Calculated properties

Within HSE06, AgAlB4C4 (P2/m, No. 10) is found to have a calculated direct gap Eg,dir of 1.267 eV.

ReSSe (P-3m1) was studied in PBE+D3(BJ), where its ρ equals 9.181 g/cm3, its mean NN distance equals 2.434 Å, its unit-cell edge length a equals 3.156 Å, its c lattice constant equals 12.46 Å and its average nearest-neighbor distance at the 6-coordinate Re site equals 2.471 Å.

SrPbTi2O6 (Fm-3m) (-1% biaxial strain in the (001) plane) was studied in PBEsol, where its ρ equals 6.837 g/cm3, its mean NN distance equals 2.103 Å, its minimum first-shell distance around O equals 1.936 Å, its distance from O to its farthest first-shell neighbor equals 1.970 Å and its out-of-plane strain ε⊥ for the (001) orientation equals 0.722 %.

A sheet of WMoSe4 was studied in PBEsol, where its enthalpy of formation equals -0.5 eV atom⁻¹.

indium(III) phosphide (InP) (P63/mmc, No. 194) was studied in HSE06, where its calculated band-gap energy equals 0.0 eV. Experimentally, InP (phase not stated) has a band gap of 1.35 eV (direct, unstrained).

Fe2CoPd (Pmmm, No. 47) (-0.5% biaxial strain in the (010) plane) was studied in MACE-MPA-0 (machine-learned potential), where its average volume per atom equals 13 Å³ per atom.

Within r2SCAN, SbGa2P3 (I-4m2, No. 119) is found to have a DOS within ~0.2 eV of EF of 0.355 states/eV per atom.

Within PBEsol, Ta3PtSi4 (Pm, No. 6) is found to have an enthalpy of formation of -0.4 eV atom⁻¹.

Within PBE, TiW3 (Ama2, No. 40) is found to have an enthalpy of formation of 0.0 eV atom⁻¹.

Na2CuF4 (P21/c, No. 14) (+2% uniaxial strain along [010]) was studied in PBE+D4, where its calculated band-gap energy equals 2.2 eV.

A two-dimensional structure of cobalt dichloride (CoCl2) (+2% uniaxial strain in its plane, at right angles to a shortest lattice vector) was studied in PBE (remark: without LO-TO splitting), where its highest-frequency Γ mode without LO–TO splitting equals 243 cm^-1.

BaSr2Ti2SnO9 (P3m1, No. 156) (+2% biaxial strain in the (11-20) plane) was studied in PBE (remark: doubtful), where its orientationally averaged effective hole mass (harmonic average) equals 1.251 m0.

Na2KS3 (Amm2, No. 38) was studied in PBE, where its unit-cell edge length a equals 5.636 Å, its length of lattice vector b equals 13.71 Å, its c lattice constant equals 8.015 Å, its ρ equals 1.944 g/cm3 and its mean NN distance equals 2.563 Å.

Ge2SiC (P-4m2) (-2% biaxial strain in the (100) plane) was studied in r2SCAN, where its c lattice constant equals 5.045 Å, its ρ equals 4.832 g/cm3, its mean NN distance equals 2.123 Å, its minimum first-shell distance around Ge equals 2.055 Å, its distance from Ge to its farthest first-shell neighbor equals 2.304 Å and its out-of-plane strain ε⊥ for the (100) orientation equals 1.108 %.

LiZn3SbO6 (R-3c, No. 167) was studied in MACE-MPA-0 (machine-learned potential), where its average volume per atom equals 12 Å³ per atom.

Within PET-OMAD-S (machine-learned potential), Li2TlBiCl6 (Fm-3m, No. 225) is found to have an enthalpy of formation of -1.0 eV atom⁻¹.

Within PET-MAD-S 1.6 (machine-learned potential), beta-PdZn (P4/mmm, No. 123) (-1.6% uniaxial strain along [001]) is found to have an average volume per atom of 14 Å³ per atom. Measurements on unstrained PdZn (P4/mmm) find a volume of 14.06 Å³/atom (diffraction).

rock-salt rubidium fluoride (Fm-3m, No. 225) was studied in PBE, where its ρ equals 3.671 g/cm3, its mean NN distance equals 2.869 Å, its unit-cell edge length a equals 5.739 Å and its average nearest-neighbor distance at the 6-coordinate Rb site equals 2.869 Å. When it is measured, the density is 3.844 g/cm³ (NaCl structure, 298 K, X-ray density, X-ray diffraction) and a = 5.64 Å (298 K).

Within SevenNet-l3i5 (machine-learned potential), K2Ge2Cl3Br3 (P-4m2, No. 115) is found to have an average volume per atom of 32 Å³ per atom.

cobalt(II) selenide (CoSe) (P63/mmc, No. 194) (-3.6% uniaxial strain along [0001]) was studied in r2SCAN, where its calculated band-gap energy equals 0.0 eV.

Ba2TiSnO6 (P4/mmm, No. 123) (-0.75% uniaxial strain along [100]) was studied in rigid-ion Morse (force field), where its average volume per atom equals 13 Å³ per atom.

SnSi4Ge5 (Imm2, No. 44) (+3% shear strain between [001] and [100]) was studied in GFN1-xTB (tight binding), where its strain energy per atom equals 2.874 meV per atom and its shear component of the stress tensor equals 1.284 GPa.

WSnS4 (P3m1) was studied in r2SCAN, where its DOS within ~0.2 eV of EF equals 0.219 states/eV per atom.

L12 Fe3Pt (at 3 GPa) was studied in r2SCAN, where its DOS within ~0.2 eV of EF equals 0.876 states/eV per atom, its average Fermi velocity equals 2.982 10⁵ m/s, its DOS spin polarization near EF equals -80.45 % and its highest spin magnetic moment among all atomic sites equals 3.183 μ_B. When Fe3Pt (Pm-3m) at ambient pressure is measured, the ordered moment is 2.7 μB (for Fe).